Al1 C4 Si1 Ta6 [P6̄m2, No. 187] by GGA-PBE → ρ 12.48 g cm⁻³, mean NN distance 2.297 Å, a-axis lattice constant 3.123 Å, c 18.73 Å, mean first-shell distance at the Ta site 2.213 Å
Re4 S1 Te7 [Cm, No. 8] by rev-vdW-DF2 (remark: doubtful) → ΔE_f 0.03 eV per atom
Ag1 Cl2 Li1 [R3̄m, No. 166], +0.8% [11̄00] uniaxial strain by GGA-PBEsol → calculated E_gap 2.44 eV
Hf1 O4 W1 [Pmn2₁, No. 31], +2.4% (001) biaxial strain by DFT-LDA → calculated E_gap 0.00 eV
Al3 As1 P2 [P3m1, No. 156], -3.6% biaxial (0001) strain at constant perpendicular cell length by GGA-PBEsol → lowest zone-center optical phonon frequency (negative if imaginary) 65.57 cm⁻¹, mean high-frequency relative permittivity 8.622
YAlO3 [Imma], -1% biaxial strain in the (001) plane by GLLB-SC → calculated min. direct gap 7.733 eV
half-Heusler TiNiSi by GGA-PBEsol → electron effective mass m* 0.87 m₀
Ca3La3Sn2 [Pmmm] by GGA-PBEsol → longest La–X distance (X = first-shell neighbor) 3.596 Å
Au2Ag3In5Sn2 [Cm], -1% biaxial strain in the (001) plane by GGA-PBEsol → mean atomic volume 21.6 Å³/atom
Hf2GeTiO8 [C222] by HSE → calculated E_gap 4.57 eV
VFeC [P3m1], +1.6% uniaxial strain along [0001] by PW91 → average DOS within approximately ±0.2 eV of the Fermi level 0.891 states/eV per atom, average band velocity magnitude at E_F 2.365 10⁵ m/s, spin polarization P close to the Fermi level 20.94 %, maximum local spin moment 1.147 μB
O1 Sn1 [P6₃mc, No. 186] by r²SCAN (remark: doubtful: it includes the strain energy of another functional's geometry) → relative total energy (P4/nmm phase taken as zero) 568.4 meV/atom
Sc3AlO6 [Cm] by GGA-PBE → electron effective mass m* 1.63 m₀
Au1 Co1 La1 Nb1 [Amm2, No. 38], at the lattice parameters of LaZrCoAu by PW91 → calculated E_gap 0.00 eV
Co1 Si1 [Fm3̄m, No. 225] by PW91 → average DOS within approximately ±0.2 eV of the Fermi level 0.706 states/eV per atom
S5 Se1 Sn3 [P3m1, No. 156] by PBEsol+D3(BJ) → calculated E_gap 0.71 eV
C5 Si4 Sn1 [I4̄m2, No. 119], -1.5% (100) biaxial strain by GGA-PBEsol → mean atomic volume 11.1 Å³/atom
Al2 La1 Lu1 O6 [R32, No. 155] by r²SCAN → electron effective mass m* 1.58 m₀
K2 Nb1 O6 Ta1 [Pmm2, No. 25] by GGA-PBEsol → calculated min. direct gap 2.023 eV
Mg5 Se6 Zn1 [Cmmm, No. 65] by mBJ (remark: doubtful) → electron effective mass m* 0.37 m₀
N1 Ti1 Zr1 [Pmn2₁, No. 31] by MACE-MPA-0 (machine-learned potential) → ΔE_f -1.24 eV per atom
Hf1 Te6 Ti1 Zr1 [R3, No. 146] by PBE+D3(BJ) → mean atomic volume 27.4 Å³/atom
Cd1 S1 [P6̄m2, No. 187] by DFT-LDA → average band velocity magnitude at E_F 4.420 10⁵ m/s, energy difference ΔE with respect to the zincblende phase 288.4 meV/atom
Cd1 Pb1 Te2 [Pmn2₁, No. 31] by PET-MAD-S 1.6 (machine-learned potential) → G_VRH 11.78 GPa, VRH-averaged elastic modulus E 31.87 GPa
Al1 Ga1 P1 Sb1 [Pmm2, No. 25] by MACE-MPA-0 (machine-learned potential) → mean atomic volume 24.8 Å³/atom
Al3 Ni5 [Cmmm, No. 65] by GGA-PBEsol → mean atomic volume 11.3 Å³/atom
WMoS2Se2 [P3m1] by optB88-vdW → G_VRH 35.33 GPa, VRH-averaged elastic modulus E 87.25 GPa, elastic stiffness c11 201.8 GPa, elastic stiffness c12 49.40 GPa, elastic stiffness c13 12.35 GPa
Al1 Ga4 P2 Sb3 [R3m, No. 160] by PET-OMat-S (machine-learned potential) → elastic stiffness c44 28.56 GPa, Poisson's ratio (Hill) 0.252, Vickers hardness (empirical model) 4.737 GPa, longitudinal sound velocity v_l (polycrystalline) 4.525 km/s, transverse sound velocity v_t of the polycrystalline aggregate 2.605 km/s, Debye temperature derived from elastic moduli 289.5 K
β-Si₃N₄, -1% [0001] uniaxial strain by GGA-PBEsol → mean atomic volume 10.4 Å³/atom [measured: unstrained Si3N4 (P63/m): volume 10.40 Å³/atom (295 K, diffraction)]
Au1 Mg1 Pb1 Y1 [F4̄3m, No. 216], -1% (001) biaxial strain by MS2 → mean biaxial stress (tension positive) -0.719 GPa
Ir3 O8 Ru1 [Cmmm, No. 65] by PET-OMat-S (machine-learned potential) → G_VRH 100.9 GPa, VRH-averaged elastic modulus E 268.9 GPa, Poisson's ratio (Hill) 0.332, longitudinal sound velocity v_l (polycrystalline) 6.259 km/s, transverse sound velocity v_t of the polycrystalline aggregate 3.138 km/s, Debye temperature derived from elastic moduli 472.9 K
Ca1 Hg1 Mg2 S4 [R3m, No. 160] by r²SCAN (remark: doubtful: it includes the strain energy of another functional's geometry) → ΔE_f -1.43 eV per atom